First-principles data

Ni<sub>9</sub>O<sub>10</sub> (space group C2/m) by r2SCAN+U -> formation energy -1.14 eV per atom
In<sub>2</sub>Mg<sub>12</sub>Se<sub>13</sub>Te<sub>13</sub>Zn<sub>12</sub> (space group R3) by HSEsol -> formation energy -0.91 eV per atom
As<sub>2</sub>V (space group I4/mcm) by DFT (r2SCAN) -> formation energy -0.34 eV per atom
TcMo₇Zn₂₃CuN₃₂ (space group P1) by r2SCANh -> formation energy -0.31 eV per atom
Ce<sub>2</sub>Ge<sub>4</sub>O<sub>16</sub>PbTh (space group C2) by DFT (r2SCAN) -> formation energy -2.44 eV per atom
Al<sub>2</sub>B<sub>9</sub>Nd<sub>2</sub> (space group I4/mmm) by DFT (r2SCAN) -> formation energy -0.48 eV per atom
La<sub>2</sub>O<sub>7</sub>Zr<sub>2</sub> (space group Fd-3m) by hybrid DFT (HSE06) -> formation energy -3.65 eV per atom; vs measured: formation enthalpy -4102 kJ/mol (powder, 298 K, high-temperature oxide melt drop solution calorimetry)
NaTh2Ga2Ge2N2 (space group R-3m) by r2SCAN+rVV10 -> formation energy -0.96 eV per atom
Co3PtN (space group Cmcm) by DFT (r2SCAN) -> formation energy 0.12 eV per atom
CsHf<sub>5</sub>N<sub>8</sub>Ta<sub>2</sub> (space group P-6m2) by DFT (r2SCAN) -> formation energy -1.52 eV per atom
Sr4GeTe2 (space group I-42d) by r2SCAN+rVV10 -> formation energy -1.41 eV per atom
Bi<sub>2</sub>ScZr (space group P-6m2) by r2SCAN+rVV10 -> formation energy -0.64 eV per atom